Computed values

When Ir<sub>3</sub>Co<sub>4</sub> in R3m (+2% strain along the [1-100] axis, no transverse cell relaxation) is calculated with hybrid DFT (HSE06), the net magnetic moment is 1.21 μB/atom.
We ran sX-LDA on TlCuF3 in Pm-3m and found that its net magnetic moment is 0.20 μB/atom.
When Mn<sub>2</sub>Ga<sub>5</sub> in P4/mbm (+3.6% biaxial strain parallel to (110)) is calculated with hybrid DFT (HSE06), the net magnetic moment is 0.97 μB/atom. Experiment gives unstrained Mn2Ga5 (P4/mbm) a saturation moment per atom of 0.3871 μB (magnetisation measurement).
When VCrIr6 in P4/mmm is calculated with DFT (LDA), the net magnetic moment is 0.15 μB/atom.
We ran BLYP+SOC on Fe2Rh5Pt in I4/mmm and found that its net magnetic moment is 0.95 μB/atom.
When Ag<sub>2</sub>Cu<sub>2</sub>O<sub>3</sub> in I4<sub>1</sub>/amd is calculated with DFT-PBEsol (remark: doubtful), the net magnetic moment is 0.04 μB/atom.
We ran vdW-DF-cx on Fe<sub>5</sub>Al<sub>2</sub>Si in Fmmm and found that its net magnetic moment is 0.00 μB/atom.
We ran DFT-PBEsol on HgMn<sub>6</sub>S<sub>7</sub> in I-4m2 and found that its net magnetic moment is 2.06 μB/atom.
We ran DFT (r2SCAN) on Co<sub>4</sub>IrPtNi<sub>2</sub>Al<sub>8</sub> in Fmm2 and found that its net magnetic moment is 0.23 μB/atom.
We ran r2SCAN+rVV10 on CdCr2VO6 in R3 and found that its net magnetic moment is 0.70 μB/atom.
When VSn3Se8 in P-3m1 is calculated with PBEsol+SOC, the net magnetic moment is 0.11 μB/atom.
When Ba<sub>6</sub>Ni<sub>5</sub>O<sub>15</sub> in R32 (+1% biaxial strain parallel to (10-10)) is calculated with DFT (r2SCAN), the net magnetic moment is 0.08 μB/atom.
We ran HISS on TiMoHfO<sub>9</sub> in P4mm (remark: doubtful: the cell isn't fully relaxed) and found that its net magnetic moment is 0.33 μB/atom.
When RhCo<sub>3</sub>Ni<sub>2</sub>Ga<sub>6</sub> in I4/mmm is calculated with DFT-PBEsol (remark: doubtful), the net magnetic moment is 0.12 μB/atom.
We ran DFT (LDA) on TiWMoCo in Imm2 (fixed TiNbMoCo cell) and found that its net magnetic moment is 0.05 μB/atom.
We ran hybrid DFT (HSE06) on MnGeN<sub>2</sub> in P6<sub>3</sub>/mmc and found that its net magnetic moment is 0.75 μB/atom.
We ran DFT-PBEsol on ScMnCl<sub>5</sub> in C2/c (moments alternating up-down-up-down) and found that its net magnetic moment is 0.00 μB/atom.
We ran DFT (r2SCAN) on PdNi<sub>3</sub> in Imm2 (AFM, alternating (100) planes) and found that its net magnetic moment is 0.00 μB/atom. As measured, Ni0.75Pd0.25 (alloy, Fm-3m) has a saturation moment per atom of 0.59 μB.
When Co<sub>3</sub>IrNi<sub>2</sub> in P2/m is calculated with TM, the net magnetic moment is 1.12 μB/atom.
When Mn3Pt4Cu in P4/mmm is calculated with MVS (remark: not the ground state), the net magnetic moment is 1.75 μB/atom.
We ran PBEsol+U on NiO in R-3m (+1.5% strain along the [1-100] axis, no transverse cell relaxation) and found that its net magnetic moment is 0.00 μB/atom.
We ran DFT (r2SCAN) on BaMoSe<sub>3</sub> in P6<sub>3</sub>/mmc (pressure: 3 GPa) and found that its net magnetic moment is 0.28 μB/atom.
We ran TASK on Li<sub>2</sub>InNiF<sub>8</sub> in Cmmm (pressure: 3 GPa) and found that its net magnetic moment is 0.25 μB/atom.
When CaMnSb<sub>2</sub> in P4/nmm is calculated with DFT-PBEsol, the net magnetic moment is 0.00 μB/atom.
When Fe8Sn in I4/mmm is calculated with GAM, the net magnetic moment is 2.34 μB/atom.
We ran rVV10 on L21 MnCo<sub>2</sub>Ge (-2% biaxial strain parallel to (111)) and found that its net magnetic moment is 1.25 μB/atom. In experiments on unstrained MnCo2Ge (Fm-3m), the saturation moment per atom is 1.28 μB.
When CoAu<sub>2</sub>CuSn<sub>2</sub> in C2/m is calculated with DFT-PBEsol, the net magnetic moment is 0.00 μB/atom.
When BaFe<sub>2</sub>N<sub>4</sub>O<sub>14</sub> in C2/c is calculated with DFT-PBEsol, the net magnetic moment is 0.31 μB/atom.
When HoKSe<sub>2</sub> in R-3m is calculated with HISS, the net magnetic moment is 1.00 μB/atom.
We ran DFT-PBEsol on V4Cd5O12 in C2/c (on the lattice of V4Mn5O12) and found that its net magnetic moment is 0.28 μB/atom.
We ran TM on Fe<sub>3</sub>Co<sub>4</sub>Sn in P4/mmm (fixed Fe<sub>3</sub>Co<sub>4</sub>Ge cell) and found that its net magnetic moment is 1.80 μB/atom.
When YbRuO<sub>3</sub> in Pnma is calculated with BEEF-vdW (remark: 4f moments left out), the net magnetic moment is 0.20 μB/atom.